Computed values

Task: estimate the r2SCAN+D3(BJ) result for GeSiC2 [P-6m2] (-2% [1-100] uniaxial strain).
Answer: atomic volume 15 A^3/atom

Task: estimate the PET-MAD-S 1.6 (machine-learned potential) result for W2MoN3 [P-6m2].
Answer: atomic volume 10 A^3/atom

Q: What does PW91 give for cubic ZnSe (ε_biax = +1.5% in the (001) plane)?
A: The atomic volume is 24 A^3/atom.
In experiments on unstrained ZnSe (F-43m), the volume is 22.76 Å³/atom (diffraction).

Q: What does DFT-PBEsol give for Ba [Im-3m] (+1.2% [111] uniaxial strain)?
A: The atomic volume is 59 A^3/atom.
As measured, unstrained Ba (Im-3m) has a volume of 62.50 Å³/atom (5 K, diffraction).

Task: estimate the DFT-PBE result for Y2C [R-3m].
Answer: atomic volume 23 A^3/atom
Experimentally, it has a volume of 22.71 Å³/atom (diffraction).

Q: What does DFT-PBE give for B1 BaS?
A: The atomic volume is 33 A^3/atom.
Experimentally, it has a volume of 32.58 Å³/atom (diffraction).

Q: What does DFT-r2SCAN give for AlB2-type YB2?
A: The atomic volume is 12 A^3/atom.
Measurements on YB2 (P6/mmm) find a volume of 12.12 Å³/atom (diffraction).

Task: estimate the PET-OMAD-S (machine-learned potential) result for LiGaGe [F-43m].
Answer: atomic volume 17 A^3/atom
As measured, LiGaGe (P63mc) has a volume of 17.07 Å³/atom (diffraction).

Q: What does PBE+D3(BJ) give for BN [F-43m] (ε_biax = -4.5% in the (001) plane)?
A: The atomic volume is 5 A^3/atom.
Experiment gives unstrained BN (F-43m) a volume of 5.91 Å³/atom (diffraction).

Task: estimate the DFT-PBEsol result for antifluorite Mg2C.
Answer: atomic volume 13 A^3/atom

Task: estimate the DFT (LDA) result for GaRh3Y [Pm-3m].
Answer: atomic volume 18 A^3/atom

Q: What does DFT (LDA) give for hexagonal La2O3 (at 2 GPa)?
A: The atomic volume is 15 A^3/atom.
When La2O3 (Ia-3) at ambient pressure is measured, the volume is 18.62 Å³/atom (diffraction).

Task: estimate the DFT-r2SCAN result for hcp Y [P63/mmc].
Answer: atomic volume 33 A^3/atom
As measured, it has a volume of 33.18 Å³/atom (diffraction).

Task: estimate the DFT-r2SCAN result for galena (PbS) (at 3 GPa).
Answer: atomic volume 25 A^3/atom
In the lab, PbS (Fm-3m) at ambient pressure shows a volume of 26.15 Å³/atom (diffraction).

Task: estimate the AM05 result for wurtzite InN [P63mc] (at 1.5 GPa).
Answer: atomic volume 15 A^3/atom
Experimentally, InN (P63mc) at ambient pressure has a volume of 15.39 Å³/atom (diffraction).

Q: What does SCAN give for A15 IrNb3?
A: The atomic volume is 17 A^3/atom.
As measured, IrNb3 (Pm-3n) has a volume of 16.89 Å³/atom (diffraction).

Task: estimate the DFT-PBEsol result for SnGeSi4 [I-4m2] (ε_biax = +3% in the (001) plane).
Answer: atomic volume 23 A^3/atom

Task: estimate the DFT-PBEsol result for MoHf3N4 [P-6m2].
Answer: atomic volume 11 A^3/atom

Q: What does SevenNet-l3i5+D3(BJ) (machine-learned potential) give for cubic GaSb (+1% [001] uniaxial strain)?
A: The atomic volume is 28 A^3/atom.

Task: estimate the AM05 result for VZrC2 [R-3m].
Answer: atomic volume 11 A^3/atom

Task: estimate the DFT-PBEsol result for zinc-blende BP [F-43m] (at 20 GPa).
Answer: atomic volume 10 A^3/atom
As measured, BP (F-43m) at ambient pressure has a volume of 11.77 Å³/atom (diffraction).

Q: What does PET-OMAD-S (machine-learned potential) give for AlInN2 [R3m]?
A: The atomic volume is 13 A^3/atom.

Q: What does PET-MAD-S 1.6+D3(BJ) (machine-learned potential) give for cubic CdTe (at 1 GPa)?
A: The atomic volume is 34 A^3/atom.
When CdTe (F-43m) at ambient pressure is measured, the volume is 34.01 Å³/atom (diffraction).

Q: What does DFT-r2SCAN give for PtCu2W [P4/mmm]?
A: The atomic volume is 14 A^3/atom.